With DFT (PBEsol), we obtain for a sheet of Bi1 Sb1 Te3 (remark: without LO-TO splitting) a highest-frequency Γ mode without LO–TO splitting of 171 cm^-1.
With PET-OMat-S (machine-learned potential), we obtain for orthorhombic Si4 Ta1 Ti3 [Pmmm] (remark: without LO-TO splitting) a highest-frequency Γ mode without LO–TO splitting of 382 cm^-1.
With PET-OMat-S (machine-learned potential), we obtain for monoclinic Hf1 O8 Ta3 [C2/m] (remark: without LO-TO splitting) a highest-frequency Γ mode without LO–TO splitting of 674 cm^-1.
With MEAM (force field), we obtain for rock-salt titanium mononitride (+1% [110] uniaxial strain) (remark: without LO-TO splitting) a highest-frequency Γ mode without LO–TO splitting of 552 cm^-1.
With DFT (r2SCAN), we obtain for monoclinic ordered Sn$_{0.5}$Ge$_{0.5}$O$_2$ [P2/c] (-1.2% isotropic strain within the (100) plane) (remark: without LO-TO splitting) a highest-frequency Γ mode without LO–TO splitting of 803 cm^-1.
Calculations on cubic sodium bromide [F-43m] with DFT (PBE) (remark: without LO-TO splitting) yield a highest-frequency Γ mode without LO–TO splitting of 153 cm^-1. In the lab, NaBr (Fm-3m) shows a highest zone-centre phonon of 135 cm⁻¹ (film, far-infrared transmission).
With rev-vdW-DF2, we obtain for rock-salt ZnS [Fm-3m] (remark: doubtful; without LO-TO splitting) a highest-frequency Γ mode without LO–TO splitting of 93 cm^-1. Measurements on ZnS (F-43m) find a highest zone-centre phonon of 276.9 cm⁻¹ (inelastic neutron scattering at room temperature).
Calculations on tetragonal Fe6 Ni1 Pt1 [P4/mmm] with MACE-MPA-0 (machine-learned potential) (remark: without LO-TO splitting) yield a highest-frequency Γ mode without LO–TO splitting of 258 cm^-1.
With revPBE, we obtain for trigonal As1 In3 N1 P1 [P3m1] (remark: without LO-TO splitting) a highest-frequency Γ mode without LO–TO splitting of 463 cm^-1.
Calculations on hexagonal B2 Be2 Ta1 V1 [P-6m2] with MACE-MPA-0 (machine-learned potential) (remark: without LO-TO splitting) yield a highest-frequency Γ mode without LO–TO splitting of 860 cm^-1.
With PET-MAD-S 1.6 (machine-learned potential), we obtain for trigonal Ge1 Si2 [P-3m1] (remark: without LO-TO splitting) a highest-frequency Γ mode without LO–TO splitting of 490 cm^-1.
With DFT (PBEsol), we obtain for TaSi3Ge4 [P-43m] (remark: without LO-TO splitting) a highest-frequency Γ mode without LO–TO splitting of 358 cm^-1.
With DFT (PBEsol), we obtain for K2BiNbO6 [Pmm2] (remark: without LO-TO splitting) a highest-frequency Γ mode without LO–TO splitting of 688 cm^-1.
With DFT (r2SCAN), we obtain for trigonal As1 Ga3 P1 Sb1 [P3m1] (remark: without LO-TO splitting) a highest-frequency Γ mode without LO–TO splitting of 355 cm^-1.
With PET-MAD-S 1.6 (machine-learned potential), we obtain for rhombohedral Bi1 Li2 Nb1 O6 [R-3] (-3% isotropic strain within the (11-20) plane) (remark: without LO-TO splitting) a highest-frequency Γ mode without LO–TO splitting of 826 cm^-1.
Calculations on orthorhombic Pb1 Se2 Sn1 [Pmm2] with DFT (r2SCAN) (remark: without LO-TO splitting) yield a highest-frequency Γ mode without LO–TO splitting of 104 cm^-1.